Q: What does PBE+D3(BJ) give for VW2NbS8 (space group Pmm2) (ε_biax = -0.75% in the (010) plane)?
A: The total magnetic moment per atom is 0.02 Bohr magnetons per atom.

Q: What does DFT (LDA) give for SbFeNi2O6 (space group R3)?
A: The near-Fermi-level density of states (DOS, window half-width ≈ 0.2 eV) is 0.512 states/eV per atom, the degree of spin polarisation around E_F is -87.56 % and the largest single-site spin moment (m_max) is 1.438 μB.

Q: What does MACE-MPA-0 (machine-learned potential) give for MgZn4SnO6 (space group P3m1)?
A: The volume is 13.3 Å³ per atom.

Q: What does HSE06@PBE give for Ta2O5 (space group C2/m) (ε_biax = -0.5% in the (001) plane)?
A: The computed smallest direct gap is 3.901 eV.
Measurements on unstrained Ta2O5 (Amm2) find a band gap of 4.0 eV (powder, diffuse reflectance).

Q: What does DFT-PBE give for Nb2WHfO8 (space group C2/m)?
A: The computed electronic band gap is 0.00 eV.

Q: What does DFT-PBE give for HfGeSiO6 (space group P2)?
A: The ΔH_f is -2.47 eV/atom.

Task: estimate the DFT-PBE result for NbW2Mo (space group Pm) (P = 4 GPa).
Answer: near-Fermi-level density of states (DOS, window half-width ≈ 0.2 eV) 0.425 states/eV per atom and Fermi-surface average of v_F 7.540 10⁵ m/s

Task: estimate the PBE0 result for cubic perovskite BaSnO3 (input structure in space group P4mm).
Answer: computed electronic band gap 3.26 eV
In the lab, it shows a band gap of 3.1 eV (perovskite).